Within r2SCAN, Hf5Pt4Au (P4/mmm) is found to have a K0 of 182 GPa.
Within HSE06, BaEuCu2Se2F2 (P4mm) (-2% equibiaxial strain in (001)) is found to have a total magnetic moment per atom of 0.88 μ_B/atom.
AgBC4As4 (P-43m) was studied in HSE06, where its volume per atom equals 31.2 Å3/atom.
Measurements on unstrained Cu2ZnGeSe4 (I-4) find a band gap of 1.38 eV (powder, diffuse reflectance). wurtzite-stannite copper zinc germanium selenide (+1.6% equibiaxial strain in (100)) was studied in r²SCANh, where its calculated smallest direct gap equals 0.751 eV.
Within PBEsol, Mg3LuTi2N3O3 (C2/m) is found to have a K0 of 196 GPa.
Within TM, ScIn3S6 (R32) (R32 ordering, 38% unlike pairs) (remark: doubtful: it includes the strain energy of another functional's geometry) is found to have a ΔHf of -0.99 eV per atom.
BaLiBi (P6_3/mmc) (applied [0001]–[1-100] shear of +3.6%) was studied in GW (G0W0@HSE06), where its calculated VBM–CBM gap equals 1.32 eV.
VMoMnGe (F-43m) was studied in SOGGA (remark: not the ground state), where its volume per atom equals 13.0 Å3/atom.
Within SevenNet-l3i5 (machine-learned potential), CsCl-type cobalt monosilicide is found to have a volume per atom of 10.8 Å3/atom.
Within PBE0, terbium oxyselenide (Tb2O2Se) (I4/mmm) is found to have a total magnetic moment per atom of 2.40 μ_B/atom.
Within HISS, RhCd3Cu4 (I4/mmm) (remark: without LO-TO splitting) is found to have a highest-frequency Γ mode without LO–TO splitting of 195 1/cm.
Within MACE-MPA-0 (machine-learned potential), KScHfTiO6 (F-43m) (remark: without LO-TO splitting) is found to have a highest-frequency Γ mode without LO–TO splitting of 882 1/cm.
Within HSE06, SrMgAg2In2 (P-3m1) (-0.5% equibiaxial strain in (0001)) is found to have a volume per atom of 25.1 Å3/atom.
Within PET-OMAD-S (machine-learned potential), HfTa3CN2 (Imm2) is found to have a lowest ω_opt(Γ) (< 0 if imaginary) of 110.9 1/cm.
Within HSE06, Sr3HfMn2O9 (P-3m1) is found to have a calculated smallest direct gap of 3.337 eV and a maximum site-projected spin moment of 2.879 μ_B.
Within r²SCAN+rVV10, Co8Pt (I4/mmm) (in the unit cell of Co8Ni) is found to have an average DOS within approximately ±0.2 eV of the Fermi level of 0.774 states/eV per atom, a degree of spin polarisation around EF of -66.98 % and a maximum site-projected spin moment of 1.915 μ_B.
CaRhIn (Pnma) was studied in HSE06, where its ΔHf equals -0.64 eV per atom.
HfZrTaS6 (Cm) was studied in rVV10, where its volume per atom equals 21.8 Å3/atom.
MgZrZn (P4/nmm) was studied in r2SCAN, where its unit-cell parameter a equals 3.121 Å, its unit-cell edge length c equals 12.01 Å, its density equals 5.133 g cm⁻³ and its mean nearest-neighbour distance equals 2.855 Å.
Pb3Sn2CdTe6 (C2/m) (at 0.5 GPa) was studied in r2SCAN, where its volume per atom equals 32.5 Å3/atom.
Within PBEsol, BaAg2As2 (I4/mmm) (+0.8% [001] uniaxial strain) is found to have a reflectivity at 589 nm of 38.59 %, a 589 nm refractive index of 2.703, an extinction coefficient at 589 nm of 1.974, a 193 nm refractive index of 1.378 and an extinction coefficient at 193 nm of 1.845.
Within PBEsol, YbI2 (Pnnm) (+3.6% shear strain between [001] and [100]) is found to have an onset of the high-absorption region (α ≥ 10/μm) of 4.393 eV, a reflectivity at 589 nm of 14.52 %, a 589 nm refractive index of 2.231, an extinction coefficient at 589 nm of 0.000, a 193 nm refractive index of 2.075 and an extinction coefficient at 193 nm of 1.762.
Co2NiAl3 (P3m1) was studied in PBEsol, where its volume per atom equals 12.8 Å3/atom.
AgZnNbO4 (I-4) was studied in GLLB-SC, where its calculated smallest direct gap equals 4.975 eV.